[DFT-PBEsol] LuIn3 [Pm-3m]: ν_H = 0.293, polycrystalline longitudinal sound velocity = 3.323 km/s, polycrystalline transverse sound velocity = 1.798 km/s, Debye temperature from elastic constants = 209.8 K; vs experiment: Debye temperature = 151 K (AuCu3 type, single crystal, Bloch-Grüneisen fit to resistivity)
[DFT (r2SCAN)] cubic Cs2TeBr6 (cesium tellurium bromide) [Fm-3m], same cell size and shape as Cs2TeI6: ν_H = 0.156, polycrystalline longitudinal sound velocity = 0.919 km/s, polycrystalline transverse sound velocity = 0.587 km/s, Debye temperature from elastic constants = 53.28 K
[DFT-PBEsol] TlYbBr3 [Pm-3m], on the lattice of CsYbBr3: ν_H = 0.294, polycrystalline longitudinal sound velocity = 2.499 km/s, polycrystalline transverse sound velocity = 1.350 km/s, Debye temperature from elastic constants = 137.3 K
[DFT (LDA)] cubic KBa2O6Br [Fm-3m]: ν_H = 0.282, polycrystalline longitudinal sound velocity = 5.369 km/s, polycrystalline transverse sound velocity = 2.957 km/s, Debye temperature from elastic constants = 404.0 K
[WC] cubic Li3N (lithium nitride) [Pm-3m]: ν_H = 0.252, polycrystalline longitudinal sound velocity = 8.700 km/s, polycrystalline transverse sound velocity = 5.013 km/s, Debye temperature from elastic constants = 672.5 K; vs experiment: Li3N (alpha, hexagonal, P6/mmm): Debye temperature = 670 K (single crystal, calorimetric, heat-pulse relaxation calorimetry)
[DFT (r2SCAN)] cubic Hf3TaC4 [Pm-3m]: ν_H = 0.194, polycrystalline longitudinal sound velocity = 6.524 km/s, polycrystalline transverse sound velocity = 4.019 km/s, Debye temperature from elastic constants = 576.0 K
[rVV10] cubic Hf3AuN [Pm-3m]: ν_H = 0.295, polycrystalline longitudinal sound velocity = 4.418 km/s, polycrystalline transverse sound velocity = 2.382 km/s, Debye temperature from elastic constants = 305.2 K
[hybrid DFT (HSE06)] cubic Ba4Pt [Pm-3m]: ν_H = 0.249, polycrystalline longitudinal sound velocity = 2.548 km/s, polycrystalline transverse sound velocity = 1.472 km/s, Debye temperature from elastic constants = 129.7 K
[DFT (LDA)] cubic MgYIr4 [F-43m]: ν_H = 0.345, polycrystalline longitudinal sound velocity = 4.859 km/s, polycrystalline transverse sound velocity = 2.366 km/s, Debye temperature from elastic constants = 310.7 K
[hybrid DFT (HSE06)] trigonal Pb3H4Br2 [P-3m1] (remark: doubtful: two programs disagree under PBEsol): ν_H = 0.268
[DFT (r2SCAN)] Lu6In2N [Fm-3m]: ν_H = 0.250, polycrystalline longitudinal sound velocity = 3.519 km/s, polycrystalline transverse sound velocity = 2.032 km/s, Debye temperature from elastic constants = 235.3 K
[DFT-PBEsol] cubic Cs2RbCrF6 [Fm-3m]: ν_H = 0.322, polycrystalline longitudinal sound velocity = 3.591 km/s, polycrystalline transverse sound velocity = 1.842 km/s, Debye temperature from elastic constants = 230.4 K
[DFT-PBEsol] cubic Hf4BO3 [Pm-3m], same cell size and shape as Hf4BN3: ν_H = 0.311, polycrystalline longitudinal sound velocity = 5.047 km/s, polycrystalline transverse sound velocity = 2.642 km/s, Debye temperature from elastic constants = 386.1 K
[DFT-PBEsol] cubic NbW2 [Fd-3m]: ν_H = 0.363, polycrystalline longitudinal sound velocity = 4.955 km/s, polycrystalline transverse sound velocity = 2.300 km/s, Debye temperature from elastic constants = 299.2 K
[DFT-PBEsol] half-Heusler NbIrGe: ν_H = 0.330, polycrystalline longitudinal sound velocity = 5.283 km/s, polycrystalline transverse sound velocity = 2.662 km/s, Debye temperature from elastic constants = 341.7 K
[DFT-PBEsol] cubic Cs2TlAlCl6 [Fm-3m], same cell size and shape as Cs2TlRhCl6: ν_H = 0.345, polycrystalline longitudinal sound velocity = 3.217 km/s, polycrystalline transverse sound velocity = 1.564 km/s, Debye temperature from elastic constants = 170.2 K